Computed values

| Compound | Symmetry | System | measured | Theory | Remark | Result |
|---|---|---|---|---|---|---|
| Föppl-structure LiO | - | - | optical gap 3.0 eV (powder, 295 K, UV/Vis diffuse reflectance) | GW (G₀W₀@PBE) | - | calculated smallest direct gap 5.323 eV |
| K2PbBr6 | I4/m | - | - | DFT-PBEsol | doubtful | static dielectric constant ε0 11.1 |
| Lu₂RhCuGe₄ | Amm2, no. 38 | -1% uniaxial strain parallel to [010] | - | DFT-r2SCAN | - | longest Lu–neighbour distance in the first coordination sphere 3.440 angstrom; mean transverse normal strain 0.308 % |
| RbNa₂Cu₃P₂ | R3̄m, no. 166 | - | - | DFT-PBEsol | - | C13 24.56 GPa; C33 48.17 GPa; C44 31.05 GPa; Poisson's ratio from the Hill-averaged bulk and shear moduli 0.239; polycrystalline P-wave velocity 4.047 km s⁻¹; transverse sound velocity vt of the polycrystalline aggregate 2.371 km s⁻¹ |
| KBi₂NbSe₆ | C2/m, no. 12 | - | - | DFT-r2SCAN | - | CBM effective mass 0.69 mₑ |
| Ti₂MnPt₂CuSn₂ | P4̄m2, no. 115 | - | - | DFT-PBEsol | - | volume per atom 15.5 Å³/atom |
| VCr₄Mo₂ | R3̄m, no. 166 | - | - | DFT-PBEsol | - | E_form 0.00 eV per atom |
| Tl₂GeClBr₅ | I4mm, no. 107 | - | - | DFT-r2SCAN | - | CBM effective mass 0.32 mₑ |
| KTlInF₇ | Amm2, no. 38 | - | - | DFT-HSE06 | - | calculated band gap 4.65 eV |
| MgHfPtZn | P42/mmc | - | - | HSE12s | - | calculated band gap 0.00 eV |
| Al₄NP₂As | P3m1, no. 156 | - | - | DFT-r2SCAN | - | volume per atom 18.3 Å³/atom |
| dimorphite (As₄S₃) | - | (001)-plane biaxial strain: +1%, cell clamped out of plane | - | r2SCAN+D3(BJ) | - | calculated band gap 2.20 eV |
| Sc₂GeN | P6₃/mmc, no. 194 | - | - | OFR2 | - | N(E) within ~0.2 eV of EF 0.284 states/eV per atom |
| PbHgTe₂ | Amm2, no. 38 | - | - | rev-vdW-DF2 | - | volume per atom 32.0 Å³/atom |
| NaAlSe₂ | P3̄m1, no. 164 | - | - | DFT (LDA) | - | bulk modulus K 55 GPa |
| Mn₂RuAuSb₂ | P4̄m2, no. 115 | - | - | DFT-r2SCAN | - | N(E) within ~0.2 eV of EF 0.533 states/eV per atom; spin polarization around the Fermi energy 18.38 %; maximum site-projected spin moment 4.057 Bohr magnetons |
| CO₂-III | Cmce, no. 64 | - | - | r2SCAN+D3(BJ) | - | reciprocal of the direction-averaged inverse hole effective mass 2.818 mₑ |
| RbKNaSb | P6̄m2, no. 187 | - | - | revTPSS | doubtful: it includes the strain energy of another functional's geometry | E_form -0.44 eV per atom |
| Ti₃MnFe₂ | P4/mmm, no. 123 | - | - | AM05 | - | calculated band gap 0.00 eV |
| ordered MoS₀.₅Se₁.₅ | P2₁/m, no. 11 | - | - | GFN1-xTB (tight binding) | doubtful: it relaxed to a cell whose proportions differ from the given one's by over 8% | volume per atom 19.7 Å³/atom |
| B1 CdO | - | -1.5% uniaxial strain parallel to [001] | unstrained CdO (Fm-3m): optical gap 2.1 eV (mostly optical gaps, may exceed electronic gap) | DFT-PBEsol | - | calculated band gap 0.00 eV |
| YIn₃AlN₅ | R3m, no. 160 | - | - | DFT-HSE06 | - | E_form -0.44 eV per atom |
| Ir₈Li₃MgGe₄ | I4/mmm, no. 139 | - | - | DFT-PBEsol | - | bulk modulus K 193 GPa |
| NpNi₂Ge₂ | P4/mmm, no. 123 | - | - | HSE12 | - | calculated band gap 0.00 eV |